At the HSE06@PBE level, the (11-20) surface plane of SnPbSSe [R3m] (4.2 Å film) shows a computed band gap of 1.88 eV. At the optB88-vdW level, a sheet of GeSe2 [P-3m1] (1 layer) shows a computed band gap of 0.00 eV. As measured, bulk GeSe2 (amorphous) has an optical gap of 2.2 eV (optical absorption). According to SCAN, Ge5C3 [P-43m] has a computed band gap of 0.00 eV. At the DFT (LDA) level, the (001) surface plane of Ge-III (3.6 Å film, hydrogen-capped) (remark: doubtful: the cells may differ in a second way, such as a distortion that only some of them made, so their differences needn't come from the stated change) shows a computed band gap of 2.75 eV. According to PBE0, GaIn2Sc3N6 [R3] has a computed band gap of 3.29 eV. According to DFT (PBE), a (111) film of ZnLi (about 14 Å thick, with Mg for the outermost Li) has a computed band gap of 0.00 eV. According to HSE06@PBE, a sheet of Sn2ZrS6 has a computed band gap of 1.97 eV. According to DFT (PBE), the (001) surface plane of Pt2Nb [Immm] (16.9 Å film) has a computed band gap of 0.00 eV. According to HSE06@PBE, ordered SnS1.5Se0.5 [Imm2] has a computed band gap of 1.33 eV. According to rVV10, a sheet of 2H-WTe2 (3 layers) has a computed band gap of 0.93 eV. In experiments on WTe2 (6-layer polytype, Pmn21), the band gap is 0.03 eV (film, doped, 2 layers, 10 K, ARPES). At the DFT (PBE) level, B2 HfRu [Pm-3m] shows a computed band gap of 0.00 eV. According to PBE+D3, thortveitite-type Cd2As2O7 [C2/m] has a computed band gap of 1.57 eV. At the hybrid DFT (HSE06) level, the (101) surface plane of PdLi2H4 [I4/mmm] (7.4 Å film) shows a computed band gap of 3.04 eV. At the hybrid DFT (HSE06) level, the (010) surface plane of HfSnS3 [Pnma] (5.5 Å film) shows a computed band gap of 2.39 eV. According to DFT (PBE), the (110) surface of Co2PtAl [Pmmm] (4.3 Å film) has a computed band gap of 0.00 eV. At the DFT (PBE) level, the (111) surface plane of L12 Ni3Pt [Pm-3m] (4.2 Å film) shows a computed band gap of 0.00 eV. According to DFT (PBE), Mg3ZnO4 [R-3m] has a computed band gap of 3.12 eV. At the DFT (LDA) level, a sheet of KYF2I2 [R3m] (1 layer) shows a computed band gap of 0.00 eV. According to DFT (PBE), rock salt InTe has a computed band gap of 0.00 eV. Experiment gives InTe (I4/mcm) a band gap of 0.22 eV (polycrystal, optical absorption). At the HSE06@PBE level, 1T-HfS2 [P-3m1] shows a computed band gap of 1.75 eV. Measurements on it find a band gap of 1.96 eV. At the hybrid DFT (HSE06) level, Sn2GeSTe2 [P3m1] shows a computed band gap of 0.32 eV. At the DFT (PBEsol) level, the (100) surface of GaAl4P5 [Imm2] (5.8 Å film) shows a computed band gap of 0.34 eV. At the DFT (PBE) level, the (11-20) surface plane of In3NPAs [P3m1] (8.0 Å film) shows a computed band gap of 0.67 eV. According to DFT (LDA), a sheet of GeTe3S [Cm] (2 layers) has a computed band gap of 0.00 eV.